DFT results

| Compound | Space group | System | measured | Functional | Remark | Result |
|---|---|---|---|---|---|---|
| chalcopyrite AgInTe₂ | - | at 2 GPa | AgInTe2 (chalcopyrite, I-42d) at ambient pressure: a = 6.42, c = 12.59 Å (298 K), density 6.08 g/cm³ | hybrid DFT (HSE06) | - | cell parameter a 6.436 angstrom; lattice parameter c 12.64 angstrom; ρ 6.064 g/cm³; mean nearest-neighbor separation 2.766 angstrom; shortest Ag–X distance (X in the first shell) 2.761 angstrom; d_max from Ag to its first coordination shell 2.761 angstrom |
| Hf₂ZrS₃Se₃ | P3m1 | at 2 GPa | - | r2SCAN+D3(BJ) | - | cell parameter a 3.669 angstrom; lattice parameter c 17.49 angstrom; ρ 6.364 g/cm³; mean nearest-neighbor separation 2.591 angstrom |
| SrB2PtO6 | R-3 | at 2 GPa | - | DFT (r2SCAN) | - | cell parameter a 4.847 angstrom; lattice parameter c 16.73 angstrom; ρ 5.859 g/cm³; mean nearest-neighbor separation 1.549 angstrom; shortest Sr–X distance (X in the first shell) 2.490 angstrom; d_max from Sr to its first coordination shell 2.490 angstrom |
| KErTe₂ | R-3m | - | a = 4.41, c = 24.27 Å (diffraction) | DFT-PBEsol | doubtful | cell parameter a 4.395 angstrom; lattice parameter c 24.51 angstrom |
| I₂Br | C2 | +1% uniaxial strain parallel to [010] | - | r2SCAN+D3(BJ) | - | cell parameter a 7.020 angstrom; unit-cell edge length b 5.623 angstrom; lattice parameter c 12.68 angstrom; ρ 4.540 g/cm³; mean nearest-neighbor separation 2.759 angstrom; shortest Br–X distance (X in the first shell) 2.715 angstrom |
| MoBr₆ | R-3 | at 4 GPa | - | r2SCAN+rVV10 | - | cell parameter a 6.037 angstrom; lattice parameter c 16.60 angstrom; ρ 5.471 g/cm³; mean nearest-neighbor separation 2.444 angstrom; shortest Mo–X distance (X in the first shell) 2.444 angstrom; d_max from Mo to its first coordination shell 2.444 angstrom |
| Al₃B₂As₅ | Imm2 | -1.5% (100) biaxial strain | - | hybrid DFT (HSE06) | - | cell parameter a 3.743 angstrom; unit-cell edge length b 18.41 angstrom; lattice parameter c 5.355 angstrom; ρ 4.295 g/cm³; mean nearest-neighbor separation 2.191 angstrom; shortest As–X distance (X in the first shell) 2.066 angstrom |
| Ta₄ZrNbW₂Co₄ | Amm2 | - | - | DFT (r2SCAN) | - | cell parameter a 4.959 angstrom; unit-cell edge length b 8.677 angstrom; lattice parameter c 8.504 angstrom; ρ 13.72 g/cm³; mean nearest-neighbor separation 2.548 angstrom; shortest Nb–X distance (X in the first shell) 2.604 angstrom |
| ordered Zn₀.₅Hg₀.₅Se | Cm | +1% uniaxial strain parallel to [001] | - | DFT (r2SCAN) | - | cell parameter a 15.47 angstrom; unit-cell edge length b 4.140 angstrom; lattice parameter c 7.342 angstrom; ρ 6.760 g/cm³; mean nearest-neighbor separation 2.516 angstrom; shortest Se–X distance (X in the first shell) 2.447 angstrom |
| Sr2CoZnO2Se2 | P3m1 | -1% uniaxial strain along [11-20] | - | hybrid DFT (HSE06) | not the ground state | cell parameter a 4.028 angstrom; lattice parameter c 11.82 angstrom; ρ 4.928 g/cm³; mean nearest-neighbor separation 2.168 angstrom; shortest Se–X distance (X in the first shell) 2.485 angstrom; d_max from Se to its first coordination shell 2.517 angstrom |
| HfNb₂O₇ | Pa-3 | at 4 GPa | - | DFT (r2SCAN) | - | cell parameter a 8.810 angstrom; ρ 4.627 g/cm³; mean nearest-neighbor separation 1.846 angstrom; shortest Hf–X distance (X in the first shell) 2.042 angstrom; d_max from Hf to its first coordination shell 2.042 angstrom; (V − V_0)/V_0 -12.06 % |
| HfCr₂SiC₄ | P3m1 | - | - | DFT (r2SCAN) | - | cell parameter a 3.261 angstrom; lattice parameter c 9.996 angstrom; ρ 6.468 g/cm³; mean nearest-neighbor separation 1.928 angstrom |
| BeCdGe₂As₄ | I-4 | - | - | hybrid DFT (HSE06) | - | cell parameter a 5.659 angstrom; lattice parameter c 11.20 angstrom; ρ 5.243 g/cm³; mean nearest-neighbor separation 2.372 angstrom; shortest Ge–X distance (X in the first shell) 2.432 angstrom; d_max from Ge to its first coordination shell 2.466 angstrom |
| TaIr2Cu | I4/mmm | -1.6% biaxial strain in the (001) plane | - | DFT (r2SCAN) | - | cell parameter a 3.947 angstrom; lattice parameter c 7.342 angstrom; ρ 18.26 g/cm³; mean nearest-neighbor separation 2.695 angstrom; shortest Ir–X distance (X in the first shell) 2.695 angstrom; d_max from Ir to its first coordination shell 2.791 angstrom |
| GeO2 | Pa-3 | - | GeO2 (tetragonal, P42/mnm): density 6.24 g/cm³ | DFT (r2SCAN) | - | cell parameter a 4.694 angstrom; ρ 6.720 g/cm³; mean nearest-neighbor separation 1.918 angstrom |
| HgZn2SeTe2 | Imm2 | - | - | hybrid DFT (HSE06) | - | cell parameter a 4.330 angstrom; unit-cell edge length b 4.355 angstrom; lattice parameter c 18.47 angstrom; ρ 6.346 g/cm³; mean nearest-neighbor separation 2.617 angstrom; average distance d_avg from Hg to the 4 nearest atoms 2.745 angstrom |
| ScGe | Cmcm | - | a = 4.007, b = 10.06, c = 3.762 Å (powder, diffraction, on the paper's own axes) | DFT (r2SCAN) | - | cell parameter a 4.008 angstrom; unit-cell edge length b 10.09 angstrom; lattice parameter c 3.770 angstrom; ρ 5.124 g/cm³; mean nearest-neighbor separation 2.687 angstrom; shortest Ge–X distance (X in the first shell) 2.613 angstrom |
| Mg2Cd2HgTe5 | R3m | -3.6% biaxial strain in the (0001) plane | - | hybrid DFT (HSE06) | - | cell parameter a 4.453 angstrom; lattice parameter c 58.00 angstrom; ρ 5.563 g/cm³; mean nearest-neighbor separation 2.780 angstrom; shortest Cd–X distance (X in the first shell) 2.791 angstrom; d_max from Cd to its first coordination shell 2.826 angstrom |
| Cs3AuI2 | Immm | - | - | hybrid DFT (HSE06) | - | cell parameter a 5.442 angstrom; unit-cell edge length b 7.729 angstrom; lattice parameter c 16.36 angstrom; ρ 4.100 g/cm³; mean nearest-neighbor separation 3.820 angstrom; average distance d_avg from I to the 6 nearest atoms 3.883 angstrom |
| Co₂Ga₂Ge | P-3m1 | - | - | DFT (r2SCAN) | - | cell parameter a 3.953 angstrom; lattice parameter c 4.908 angstrom; ρ 8.250 g/cm³; mean nearest-neighbor separation 2.402 angstrom |
| ordered Mg₀.₅Zn₀.₅O | R-3m | +0.8% uniaxial strain parallel to [0001] | - | DFT (r2SCAN) | - | cell parameter a 2.991 angstrom; lattice parameter c 29.59 angstrom; ρ 5.289 g/cm³; mean nearest-neighbor separation 2.113 angstrom; shortest Mg–X distance (X in the first shell) 2.096 angstrom; d_max from Mg to its first coordination shell 2.112 angstrom |
| TiCoNiZn | F222 | - | - | DFT (r2SCAN) | - | cell parameter a 5.494 angstrom; unit-cell edge length b 5.493 angstrom; lattice parameter c 6.386 angstrom; ρ 7.956 g/cm³; mean nearest-neighbor separation 2.514 angstrom; average distance d_avg from Co to the 12 nearest atoms 2.592 angstrom |
| TiSiO₄ | Cmmm | - | - | DFT (r2SCAN) | - | cell parameter a 6.221 angstrom; unit-cell edge length b 6.290 angstrom; lattice parameter c 2.788 angstrom; ρ 4.261 g/cm³; mean nearest-neighbor separation 1.821 angstrom; shortest Si–X distance (X in the first shell) 1.800 angstrom |
| SiF₄ | I-43m | at 8 GPa | SiF4 (I-43m) at ambient pressure: a = 5.41 Å (128 K); SiF4 (cubic, I-43m) at ambient pressure: density 2.12 g/cm³ | r2SCAN+D3(BJ) | - | cell parameter a 4.833 angstrom; ρ 3.062 g/cm³; mean nearest-neighbor separation 1.554 angstrom; shortest Si–X distance (X in the first shell) 1.554 angstrom; d_max from Si to its first coordination shell 1.554 angstrom |
| rock salt SnSe | - | - | a = 6.02 Å (cF8); SnSe (orthorhombic distorted rock salt, Pnma): density 6.18 g/cm³ (300 K) | DFT (r2SCAN) | - | cell parameter a 6.023 angstrom; ρ 6.009 g/cm³; mean nearest-neighbor separation 3.012 angstrom; average distance d_avg from Sn to the 6 nearest atoms 3.012 angstrom |
| D03 Fe₃Al | - | - | a = 5.78 Å (DO3, quoted for 25-35 at.% Al), density 6.72 g/cm³ | DFT (r2SCAN) | - | cell parameter a 5.786 angstrom; ρ 6.669 g/cm³; mean nearest-neighbor separation 2.506 angstrom |
| Fe₆ZnGe | P4/mmm | -0.8% (001) biaxial strain | - | DFT (r2SCAN) | - | cell parameter a 3.612 angstrom; lattice parameter c 7.336 angstrom; ρ 8.210 g/cm³; mean nearest-neighbor separation 2.554 angstrom; shortest Ge–X distance (X in the first shell) 2.554 angstrom; d_max from Ge to its first coordination shell 2.576 angstrom |
| Pt₉Al₂Ga | P-3m1 | - | - | DFT-PBEsol | - | cell parameter a 5.488 angstrom; lattice parameter c 6.716 angstrom; ρ 17.82 g/cm³; mean nearest-neighbor separation 2.732 angstrom |
| PbNb₂O₆ | C2/m | - | PbNb2O6 (phase not stated): density 6.6 g/cm³ (298 K) | DFT (r2SCAN) | - | cell parameter a 10.01 angstrom; unit-cell edge length b 3.859 angstrom; lattice parameter c 7.573 angstrom; ρ 6.071 g/cm³; mean nearest-neighbor separation 1.942 angstrom; conventional unit cell angle β 113.8 deg |
| Zr2PbGeS6Se2 | Cm | at 4.5 GPa | - | r2SCAN+D3(BJ) | - | cell parameter a 13.12 angstrom; unit-cell edge length b 3.635 angstrom; lattice parameter c 10.57 angstrom; ρ 5.352 g/cm³; mean nearest-neighbor separation 2.369 angstrom; shortest Ge–X distance (X in the first shell) 2.342 angstrom |
| MgCdSeTe | R3m | at 4 GPa | - | DFT (r2SCAN) | - | cell parameter a 4.316 angstrom; lattice parameter c 21.15 angstrom; ρ 5.012 g/cm³; mean nearest-neighbor separation 2.615 angstrom; shortest Mg–X distance (X in the first shell) 2.564 angstrom; d_max from Mg to its first coordination shell 2.726 angstrom |
| WRu₃Al₂ | P4/mmm | - | - | DFT-PBEsol | - | cell parameter a 2.996 angstrom; lattice parameter c 9.134 angstrom; ρ 10.96 g/cm³; mean nearest-neighbor separation 2.595 angstrom; average distance d_avg from Al to the 14 nearest atoms 2.768 angstrom |